First-principles data

Task: estimate the r2SCAN meta-GGA result for Cd substituting for Al (site 2 of 2) in InGaAlSb3 (Pm) (1 in 4).
Answer: lattice parameter along the a axis 7.705 angstrom, b lattice parameter 4.450 angstrom, c-axis lattice parameter 11.00 angstrom, mean dopant–neighbour distance over the 4 closest atoms 2.783 angstrom and relative change in mean atomic volume 0.966 %

Q: What does r²SCAN+rVV10 give for Sb substituting for Mg (site 2 of 2) in Mg2ZnSn5O8 (Pmm2) (1 in 4)?
A: The lattice parameter along the a axis is 5.388 angstrom, the b lattice parameter is 5.392 angstrom, the c-axis lattice parameter is 9.276 angstrom, the mean dopant–neighbour distance over the 4 closest atoms is 2.072 angstrom and the relative change in mean atomic volume is 2.479 %.

Q: What does r2SCAN meta-GGA give for LiSi2As3 (Imm2, #44)?
A: The lattice parameter along the a axis is 3.832 angstrom, the b lattice parameter is 11.73 angstrom, the c-axis lattice parameter is 5.745 angstrom, the density is 3.704 g/cm3, the mean nearest-neighbour (NN) spacing is 2.350 angstrom and the average bond length from Si to its 4 closest atoms is 2.372 angstrom.

Task: estimate the r2SCAN meta-GGA result for Sc2SeS (R3m).
Answer: lattice parameter along the a axis 3.685 angstrom and c-axis lattice parameter 19.40 angstrom

Q: What does r2SCAN meta-GGA give for Cs2CaH4 (I4/mmm)?
A: The lattice parameter along the a axis is 4.590 angstrom and the c-axis lattice parameter is 15.53 angstrom.
As measured, it has a = 4.597, c = 15.528 Å (diffraction).

Q: What does r²SCAN+D3(BJ) give for SbSI (C2/m)?
A: The lattice parameter along the a axis is 12.67 angstrom, the b lattice parameter is 4.074 angstrom and the c-axis lattice parameter is 8.916 angstrom.

Q: What does r2SCAN meta-GGA give for Ti4GeC2S (Amm2, #38)?
A: The lattice parameter along the a axis is 12.08 angstrom, the b lattice parameter is 3.142 angstrom, the c-axis lattice parameter is 5.450 angstrom, the density is 5.139 g/cm3, the mean nearest-neighbour (NN) spacing is 2.258 angstrom and the average bond length from Ge to its 6 closest atoms is 2.749 angstrom.

Task: estimate the r2SCAN meta-GGA result for cadmium on the indium site (Cd_In) (site 4 of 5) in TlIn5S6 (P21/m, #11) (1 in 20).
Answer: lattice parameter along the a axis 8.826 angstrom, b lattice parameter 3.945 angstrom, c-axis lattice parameter 17.74 angstrom, mean dopant–neighbour distance over the 4 closest atoms 2.631 angstrom and relative change in mean atomic volume -0.282 %

Task: estimate the r2SCAN meta-GGA result for Y8ZnP3Te4 (R-3m, #166).
Answer: lattice parameter along the a axis 8.321 angstrom and c-axis lattice parameter 21.07 angstrom

Task: estimate the HSE06 hybrid DFT result for RbAuF6 (R-3, #148).
Answer: lattice parameter along the a axis 7.798 angstrom and c-axis lattice parameter 7.741 angstrom
Experimentally, it has a = 7.638 Å (powder X-ray diffraction).

Task: estimate the r2SCAN meta-GGA result for boron on the germanium site (B_Ge) in cubic In2Ge2O7 (1 in 8).
Answer: lattice parameter along the a axis 9.759 angstrom, mean dopant–neighbour distance over the 6 closest atoms 2.115 angstrom and relative change in mean atomic volume 0.624 %

Q: What does DFT (PBEsol) give for copper on the iridium site (Cu_Ir) in MnFeIrAl (R3m, #160) (1 in 8) (remark: doubtful)?
A: The lattice parameter along the a axis is 4.106 angstrom, the c-axis lattice parameter is 10.06 angstrom, the mean dopant–neighbour distance over the 8 closest atoms is 2.466 angstrom and the relative change in mean atomic volume is -0.788 %.